Computed values

formula & symmetry & system & method & remark & result & lab value \\
\hline
VNi & #221 & - & PET-OMat-S (machine-learned potential) & doubtful: the cell is unstable against strain in DFT & elastic constant C11 156.5 GPa; elastic constant C12 193.6 GPa; elastic constant C44 67.00 GPa & - \\
SrTiSb & I4/mmm & +1% biaxial strain in the (110) plane, other dimensions held & DFT-HSE06 & without LO-TO splitting & top optical phonon 227 cm⁻¹ & - \\
Mg3BN3 & P63/mmc & +0.8% biaxial strain in the (10-10) plane & DFT-PBEsol & - & volume 13 Å³ per atom & unstrained Mg3BN3 (P63/mmc): volume = 12.46 Å³/atom (diffraction) \\
NiSnSb & R-3m & - & DFT (LDA) & - & volume 20 Å³ per atom & - \\
CaZn$_3$O$_4$ & #160 & - & DFT (LDA) & - & volume 13 Å³ per atom & - \\
AlInGaBAs$_4$ & #6 & at 6 GPa & DFT-HSE06 & - & theoretical smallest direct gap 1.050 eV & - \\
La$_2$Zr$_2$O$_7$ & #12 & - & DFT-HSE06 & - & theoretical smallest direct gap 5.739 eV & - \\
W$_3$ZnCd$_2$Al$_6$ & #69 & - & PET-OMat-S (machine-learned potential) & - & transverse speed of sound in a polycrystal 3.300 km/s; elastic Debye temperature 430.3 K & - \\
LaAgSn & #216 & - & DFT-HSE06 & - & theoretical band gap 0.0 eV & - \\
TaPt & #51 & -2% uniaxial strain parallel to [001] & MACE-MPA-0 (machine-learned potential) & - & energy relative to the unstrained cell 6.716 meV/atom; uniaxial stress, positive in tension -6.626 GPa & - \\
ScPt2Ga & P63/mmc & - & DFT-PBEsol & - & lowest optical phonon at the zone centre (negative if imaginary) 58.90 cm⁻¹ & - \\
ZrSeTe & #12 & +0.8% uniaxial strain parallel to [100] & vdW-DF-cx & - & theoretical band gap 0.0 eV & - \\
Mg3Zn2Se2Te3 & R3m & - & DFT-r2SCAN & without LO-TO splitting & top optical phonon 321 cm⁻¹ & - \\
Lu$_2$Mn$_3$NiSn$_4$ & #21 & - & v2-sregTM & - & density of states within about 0.2 eV of the Fermi level 0.733 states/eV per atom; spin polarisation near the Fermi level -21.17 %; largest spin moment on one atom 3.166 μB & - \\
CdHg$_2$Zn$_3$Te$_6$ & #156 & - & DFT-r2SCAN & - & lattice constant a 4.474 Å; lattice constant c 22.09 Å; density 6.398 g/cm³; mean distance to the nearest neighbour 2.719 Å & - \\
MgZn$_4$SeTe$_4$ & #160 & - & WC & - & theoretical smallest direct gap 0.893 eV & - \\
Sb$_2$GeS & #122 & - & DFT-r2SCAN & - & density 4.958 g/cm³; mean distance to the nearest neighbour 2.709 Å; lattice constant a 5.518 Å; lattice constant c 15.32 Å; mean distance from the Sb site to its 4 nearest neighbours 2.735 Å & - \\
BaN6 & P21/m & - & vdW-DF & - & energy of formation -0.3 eV per atom & formation enthalpy = -5.3 kcal/mol, or -0.0328 eV/atom \\
Zr$_3$MoSi$_2$ & #65 & - & PET-OMAD-S (machine-learned potential) & - & lowest optical phonon at the zone centre (negative if imaginary) 124.5 cm⁻¹ & - \\
La4O2TeS3 & Cm & - & DFT-r2SCAN & - & volume 24 Å³ per atom & - \\
HgCu4 & I4/m & +1% uniaxial strain along [110] & PET-OMat-S (machine-learned potential) & - & volume 14 Å³ per atom & - \\
Cu2HgBrCl2I & P1 & - & DFT-HSE06 & - & mean distance from Cl to its 3 nearest neighbours 2.439 Å & - \\
GdYMn$_2$Fe$_2$Si$_4$ & #21 & - & optB86b-vdW+U & - & density of states within about 0.4 eV of the Fermi level 0.668 states/eV per atom; spin polarisation near the Fermi level -28.49 %; largest spin moment on one atom 6.886 μB & - \\
BaSr$_3$CaO$_5$ & #8 & - & DFT-r2SCAN & - & mean electronic relative permittivity 3.621; long-wavelength refractive index (mean over directions) 1.903 & - \\
Cs$_2$KLaI$_6$ & #225 & - & DFT-PBEsol & - & volume 52 Å³ per atom & - \\
LiNbRhGa & #216 & - & MS-B86bl & - & volume 14 Å³ per atom & - \\
Zn$_4$Bi$_2$IBr & #82 & - & PET-OMAD-S (machine-learned potential) & - & shear modulus (Hill average) 9.84 GPa; Young's modulus (Hill average) 26.53 GPa; elastic constant C11 36.09 GPa; elastic constant C12 26.85 GPa; elastic constant C13 23.70 GPa; elastic constant C33 41.02 GPa & - \\
Sr$_2$Ag$_6$AlGa$_3$ & #187 & - & SCAN+rVV10 & - & theoretical band gap 0.0 eV & - \\
Ti$_3$AsN$_2$ & #194 & - & r2SCAN-L & - & theoretical band gap 0.0 eV & - \\
CsKRb2Mg4P4 & I4mm & +2% biaxial strain in the (100) plane & DFT-r2SCAN & - & volume 28 Å³ per atom & - \\
CoNiZn$_2$ & #123 & - & DFT-HSE06 & - & volume 12 Å³ per atom & - \\
In$_2$LuAlS$_6$ & #146 & constrained to the Y$_2$LuAlS$_6$ lattice & DFT-HSE06 & - & theoretical band gap 2.2 eV & - \\